Simulation summary

Within HSEsol, CuPt-ordered In₀.₅Ga₀.₅Sb (R3m) is found to have a computed least direct gap of 0.19 eV, a density of 5.74 g/cm³ and an energy above competing phases of 24 meV/atom. In experiments on In0.5Ga0.5Sb (alloy, F-43m), the band gap is 0.34 eV. trigonal ordered ZnTe₀.₈Se₀.₂ (P3m1) was studied in HSE06+D3, where its computed least direct gap equals 1.54 eV, its computed band gap with spin-orbit coupling equals 1.23 eV, its density equals 5.74 g/cm³ and its energy above competing phases equals 24 meV/atom. Within r²SCAN+U, tetragonal Cu1 O4 Tc1 (I4̄) is found to have a computed least direct gap of 1.56 eV. perovskite KCuF₃ (I4/mcm) was studied in HSE, where its computed least direct gap equals 4.47 eV. monoclinic F2 O1 Sn2 (C2/m) was studied in HSEsol, where its computed least direct gap equals 3.32 eV, its density equals 5.31 g/cm³ and its energy above competing phases equals 19 meV/atom. Experimentally, it has a density of 5.11 g/cm³ (single crystal, measured density). monoclinic Cu1 Nb3 O8 (P2₁/c) was studied in HSE, where its computed least direct gap equals 2.15 eV, its computed band gap with spin-orbit coupling equals 2.07 eV, its density equals 5.54 g/cm³ and its energy above competing phases equals 42 meV/atom. As measured, Cu1 Nb3 O8 (P21/c) has a smallest direct gap of 1.45 eV (powder, optical absorption edge) and a band gap of 1.3 eV (300 K). trigonal C10 Mg1 Si10 (P3m1) was studied in HSE, where its computed least direct gap equals 1.70 eV, its density equals 3.13 g/cm³ and its energy above competing phases equals 51 meV/atom. orthorhombic Hf1 O4 Pt1 (Pnma) was studied in HSE, where its computed least direct gap equals 3.60 eV.